Computed values

Crystal  Space group  Case  Functional  Remark  Result  expt.
orthorhombic Cs₄Au₂PBi  Amm2  -  MS0  -  formation energy -0.5 eV/atom  -
Sn3Si2GeN8  Cm  -  LDA  -  volume 11 Å³/atom  -
monoclinic C₆H₄BrNO  P2₁  -  r²SCAN+D3(BJ)  doubtful  electron effective mass 3.87 m_e  -
orthorhombic Nb₄Mo₃Ru  Pmmm  biaxial ε_∥ = -1%, (001) plane  r2SCAN  -  density of states within about 0.2 eV of the Fermi level 0.548 states/eV per atom; energy relative to the unstrained cell 4.073 meV/atom; mean in-plane stress, positive in tension -3.770 GPa  -
rhombohedral CdHg₂Zn₂Se₅  R3m  R3m configuration, 0% heteroatomic pairs  HSE06  -  calculated band gap 0.8 eV  -
trigonal In₂AlN₃  P3m1  -  PBEsol  -  volume 14 Å³/atom  -
orthorhombic BaLaAlO₄  Imma  -  HSE06  -  calculated smallest direct gap 3.511 eV  -
orthorhombic AgAsF₄  Pmn2₁  -  PBEsol  doubtful  lattice constant b 6.074 Å  -
LiNbRhIn  F-43m  on the lattice of LiNbRhAl  MACE-MPA-0 (machine-learned potential)  -  longitudinal speed of sound in a polycrystal 6.464 km/s; transverse speed of sound in a polycrystal 3.323 km/s; elastic Debye temperature 454.5 K  -
rhombohedral Lu₂MoWN₆  R3  -  HSE06  -  calculated smallest direct gap 2.476 eV; median energy of the optical transitions 4.730 eV  -
YbPt  Pm-3m  +2.4% biaxial strain in the (111) plane  r²SCAN+rVV10  -  volume 20 Å³/atom  unstrained YbPt (Pnma): volume = 20.63 Å³/atom (diffraction)
cubic MgIrRhAl  F4̄3m  biaxial ε_∥ = +2%, (001) plane  r2SCAN  -  calculated band gap 0.0 eV  -
tetragonal Sr₂PdCd  P4/mmm  -  HSE06  doubtful  mean Fermi velocity 7.757 10⁵ m/s  -
orthorhombic AgTlMnTe₂  F222  -  r2SCAN  -  magnetic moment 0.0 μB/atom  -
Cu3Sn2Sb  P4/mmm  -  TM  doubtful: it includes the strain energy of another functional's geometry  formation energy 0.2 eV/atom  -
orthorhombic TiRh  Pmma  -  PET-OMAD-S (machine-learned potential)  -  formation energy -0.8 eV/atom  TiRh (phase not stated): formation enthalpy = -0.741 eV/atom (calorimetry at 1400 K, high-temperature mixing calorimetry)